NbPSe (Immm): calculated and measured properties

Volume. Calculations give 17.44 Å³/atom with r²SCAN+rVV10, 18.18 Å³/atom with SevenNet-0 (machine-learned potential), 17.02 Å³/atom with GGA-PBEsol, 17.59 Å³/atom with optB86b-vdW, 17.77 Å³/atom with BEEF-vdW, 17.99 Å³/atom with optB88-vdW, 17.65 Å³/atom with GGA-PBE, 17.74 Å³/atom with PET-OMat-S (machine-learned potential), 17.35 Å³/atom with PET-MAD-S 1.6 (machine-learned potential), 17.2 Å³/atom with HSE and 17.59 Å³/atom with r²SCAN. In the lab it is 17.15 Å³/atom (diffraction).